revPBE predicts that BaSO4 [#62] (remark: from a calculation that gave no moduli) has an elastic stiffness c11 of 68.6 GPa, an elastic stiffness c12 of 31.9 GPa, an elastic stiffness c13 of 30.6 GPa, an elastic stiffness c33 of 74.4 GPa, an elastic stiffness c44 of -1.6 GPa and an elastic stiffness c66 of 12.4 GPa.

rVV10 gives BiTeCl [#186] a calculated energy gap of 0.98 eV. Experimentally, it has a band gap of 0.77 eV (an absorption edge that doping may raise slightly, at 5 K, by infrared transmission, on thin flakes).

G0W0 from r2SCAN gives rock-salt RbBr [Fm-3m] (on the r2SCAN+rVV10 structure) a calculated energy gap of 7.40 eV. When it is measured, the band gap is 7.2 eV (NaCl structure).

revPBE+D3 gives SbSeI [#62] (remark: the highest of several in any direction) a LO phonon frequency at Γ of 212 1/cm.

r2SCAN+D4 predicts that BiCdO2Cl [#11] has a lattice parameter a of 6.063 Å, a length of lattice vector b of 4.139 Å, a c lattice constant of 7.595 Å and a unit-cell angle β of 101.39 deg. Experiment gives it a = 7.588, b = 4.14, c = 6.059 Å (293 K, powder X-ray diffraction, on the paper's own axes).

B3LYP gives ferroelectric Sn2P2S6 (remark: it relaxed far from the starting structure) a formation energy from the elements of -0.39 eV per atom.

PBE predicts that pyrite FeS2 [Pa-3] has a net spin moment of 0.00 μB per atom.

PBEsol predicts that WB4 [#194] has a bulk modulus B0 of 308 GPa. Experiment gives WB4 (hexagonal hP10, P63/mmc) a bulk modulus of 262.5 GPa (single crystal, 295 K, single-crystal X-ray diffraction under pressure to 54 GPa).

vdW-DF-cx predicts that Mn3Al2Si3O12 [#230] has a lattice parameter a of 11.636 Å. Measurements on Mn3Al2Si3O12 (Ia-3d) find a = 11.615 Å (garnet, synthetic, anhydrous).

PBEsol, at 300 K with vibrations, on the crystal relaxed again in that gives ceria (CeO2) [#225] an average volume per atom of 13.3 A^3/atom. In the lab, it shows a volume of 13.20 Å³/atom (diffraction).

r²SCAN predicts that Fe3Al [Fm-3m] has an average volume per atom of 12.1 A^3/atom.

B3LYP predicts that uvarovite (Ca3Cr2Si3O12) has an average volume per atom of 11.1 A^3/atom. In the lab, it shows a volume of 10.79 Å³/atom (diffraction).

HSEsol gives Ru2TiSi [Fm-3m] a lattice parameter a of 5.900 Å. When it is measured, a = 5.96 Å (L2_1, powder, XRD Rietveld refinement).

r²SCAN gives half-Heusler ZrNiSn [F-43m] an average volume per atom of 19.1 A^3/atom. Experimentally, it has a volume of 19.04 Å³/atom (diffraction).

MS2 predicts that TlBiS2 [R-3m] has an average volume per atom of 26.9 A^3/atom. As measured, it has a volume of 26.59 Å³/atom (295 K, diffraction).

r²SCAN predicts that NaCl-type KBr has a bulk modulus B0 of 16 GPa. As measured, KBr (Fm-3m) has a bulk modulus of 14.8 GPa.

PBEsol gives K2AgIn3Se6 [C2/c] a lattice parameter a of 11.662 Å, a length of lattice vector b of 11.653 Å, a c lattice constant of 21.298 Å and a unit-cell angle β of 98.13 deg.

r2SCAN+rVV10 predicts that GdAlO3 perovskite [Pnma] has an average volume per atom of 10.3 A^3/atom. In experiments on it, the volume is 10.38 Å³/atom (295 K, diffraction).

AFQMC gives CaCl2-type CaBr2 [#58] (after r2SCAN+rVV10 structural relaxation) a binding energy per atom relative to free atoms of 3.91 eV per atom. As measured, it has a cohesive energy of 259.9 kcal/mol, or 3.757 eV per atom.

r²SCAN gives hexagonal LuMnO3 [#185] a bulk modulus B0 of 171 GPa.

HSE06+D3 gives MnAl2O4 spinel [#227] (remark: D3 may have made this false; in its own antiferromagnetic order) a net spin moment of 0.00 μB per atom.

B3LYP gives Pb2V2O5(SeO3)2 [#2] a calculated energy gap of 4.19 eV. Measurements on Pb2V2O5(SeO3)2 (triclinic) find a band gap of 2.39 eV.

HSEsol predicts that B20 FeGe (remark: in its own antiferromagnetic order) has a net spin moment of 0.00 μB per atom. Experiment gives it a saturation moment per atom of 0.5 μB (cubic B20).

PBE0 gives inverse spinel MgIn2S4 [#74] (r²SCAN-relaxed geometry) a calculated energy gap of 2.64 eV.

rVV10 gives GdSi [#62] a spin contribution to the Gd magnetic moment of 7.04 Bohr magnetons.

r2SCAN+D3 gives Ba2YCu3O7 [#47] (remark: the same as without the splitting, since it is a metal in r²SCAN+D3) a NAC-corrected ω_max at Γ of 587 1/cm.

vdW-DF-cx predicts that rhombohedral B4C has an average volume per atom of 7.4 A^3/atom.

LAK predicts that ScAlO3 perovskite [Pnma] has a bulk modulus B0 of 227 GPa. In the lab, ScAlO3 (Pnma) shows a bulk modulus of 218 GPa (orthorhombic perovskite, 298 K).

optB88-vdW predicts that LuCd4O(BO3)3 [Cm] has a lattice parameter a of 7.966 Å, a length of lattice vector b of 15.824 Å, a c lattice constant of 3.461 Å and a unit-cell angle β of 99.57 deg.

revPBE gives WTe2 [#31] (remark: it relaxed far from the starting structure) a formation energy from the elements of -0.11 eV per atom. In experiments on WTe2 (Pmn21), the formation enthalpy is -38 kJ/mol, or -0.131 eV/atom (single crystal, 298.15 K, fluorine combustion calorimetry).

r²SCAN predicts that AlV4S8 [F-43m] has a formation energy from the elements of -1.21 eV per atom.

MS2 gives ilmenite NaBiO3 [R-3] a formation energy from the elements of -1.21 eV per atom.